We ran optB88-vdW on hexagonal TiO₂ [P6₂22] (-2% biaxial strain parallel to (101̄0)) and found that its calculated smallest direct gap is 3.525 eV. Measurements on unstrained TiO2 (anatase, I41/amd) find a smallest direct gap of 3.5 eV. We ran MS2 on trigonal WSSe [P3̄m1] (ε_[112̄0] = -0.75%, uniaxial) and found that its calculated smallest direct gap is 1.796 eV. Experimentally, WSSe (alloy, P63/mmc) has an optical gap of 1.77 eV (1 layer, micro-photoluminescence peak).